First-principles data

Task: estimate the N12 result for HfWZr2C4 (R-3m).
Answer: formation energy -0.7 eV per atom

Task: estimate the DFT (r2SCAN) result for Al2Bi2Se5 (No. 164) (remark: doubtful: it includes the strain energy of another functional's geometry).
Answer: formation energy -0.5 eV per atom

Task: estimate the PET-OMAD-S (machine-learned potential) result for ordered In0.6Al0.4P0.6As0.4 (No. 160).
Answer: formation energy -0.3 eV per atom

Task: estimate the DFT-PBEsol result for Al6P3AsSb2 (No. 156).
Answer: formation energy -0.3 eV per atom

Q: What does PET-OMat-S (machine-learned potential) give for Cs2Li2NiPdSe4 (No. 25)?
A: The formation energy is -0.7 eV per atom.

Task: estimate the DFT-PBEsol result for ZnBi2O4 (C2/m).
Answer: formation energy -1.2 eV per atom

Q: What does r2SCAN+D3(BJ) give for ordered W0.25Mo0.75STe (No. 187)?
A: The formation energy is -0.6 eV per atom.

Task: estimate the r2SCAN-L result for Os8Al (No. 139) (remark: doubtful: it includes the strain energy of another functional's geometry).
Answer: formation energy 0.5 eV per atom

Task: estimate the r2SCAN+D4 result for CHN (No. 107) (remark: doubtful: it includes the strain energy of another functional's geometry).
Answer: formation energy 0.3 eV per atom

Q: What does AM05 give for Ni2In-type strontium hydride?
A: The formation energy is -0.6 eV per atom.
Measurements on SrH2 (Pnma) find a formation enthalpy of -180.3 kJ/mol (298 K, standard enthalpy quoted from the National Bureau of Standards tables).

Q: What does DFT (LDA) give for calcium peroxide (No. 225) (remark: doubtful: a missing or small moment may come from starting with too little spin, or none)?
A: The formation energy is -1.5 eV per atom.
Measurements on CaO2 (CaC2 type, I4/mmm) find a formation enthalpy of -157.5 kcal/mol (298 K).

Task: estimate the PET-OMat-S (machine-learned potential) result for Sb2B2PAs3 (Cm).
Answer: formation energy 0.1 eV per atom

Task: estimate the WC result for Ca2GeF8 (No. 12) (remark: doubtful: it includes the strain energy of another functional's geometry).
Answer: formation energy -3.4 eV per atom

Q: What does MS-PBEl give for Zr2RuPt3Si4 (No. 115)?
A: The formation energy is -1.0 eV per atom.

Q: What does DFT (LDA) give for ZnInAlTe4 (I-4) (remark: doubtful: it includes the strain energy of another functional's geometry)?
A: The formation energy is -0.3 eV per atom.

Q: What does PET-MAD-S 1.6 (machine-learned potential) give for Hg5SnSe4Te2 (Pmm2)?
A: The formation energy is 0.0 eV per atom.

Task: estimate the MACE-MPA-0 (machine-learned potential) result for KBiHfTiO6 (No. 216).
Answer: formation energy -2.6 eV per atom

Q: What does DFT (r2SCAN) give for Al2Ir (No. 141)?
A: The formation energy is -0.6 eV per atom.

Task: estimate the DFT (r2SCAN) result for Ca3PBrCl2 (No. 123).
Answer: formation energy -2.2 eV per atom

Task: estimate the MACE-MPA-0 (machine-learned potential) result for TlAgMnSnBr6 (R3).
Answer: formation energy -0.8 eV per atom

Task: estimate the DFT-PBEsol result for TiNbRu3Al3 (Pmm2).
Answer: formation energy -0.4 eV per atom

Task: estimate the r2SCAN+D3(BJ) result for KAlTe2 (No. 84) (remark: doubtful: it includes the strain energy of another functional's geometry).
Answer: formation energy -0.8 eV per atom

Q: What does DFT-PBEsol give for MgHg5Te6 (No. 155)?
A: The formation energy is -0.2 eV per atom.

Q: What does BEEF-vdW give for Pt5Cu2Al7 (No. 65)?
A: The formation energy is -0.7 eV per atom.

Task: estimate the N12 result for Hf5Si2N3 (No. 166).
Answer: formation energy -1.3 eV per atom

Q: What does BLYP give for Au6ZnGa (Cmmm) (remark: doubtful: it includes the strain energy of another functional's geometry)?
A: The formation energy is 0.0 eV per atom.

Task: estimate the PET-OMat-S (machine-learned potential) result for Hf2RuPdP2 (P-4m2).
Answer: formation energy -0.8 eV per atom

Q: What does PBE+U give for Eu3RhB4 (No. 71)?
A: The formation energy is -0.1 eV per atom.

Task: estimate the SevenNet-l3i5 (machine-learned potential) result for Ta5W4Al (No. 123).
Answer: formation energy -0.2 eV per atom

Q: What does hybrid DFT (HSE06) give for ZrTi3Se8 (R-3m) (remark: doubtful: it includes the strain energy of another functional's geometry)?
A: The formation energy is -1.3 eV per atom.

Task: estimate the SevenNet-0 (machine-learned potential) result for V2ReS4Se2 (No. 156) (remark: doubtful: it includes the strain energy of another functional's geometry).
Answer: formation energy -0.6 eV per atom

Q: What does DFT (LDA) give for ordered Hg0.5Cd0.5Se0.5Te0.5 (No. 156) (remark: doubtful: it includes the strain energy of another functional's geometry)?
A: The formation energy is -0.2 eV per atom.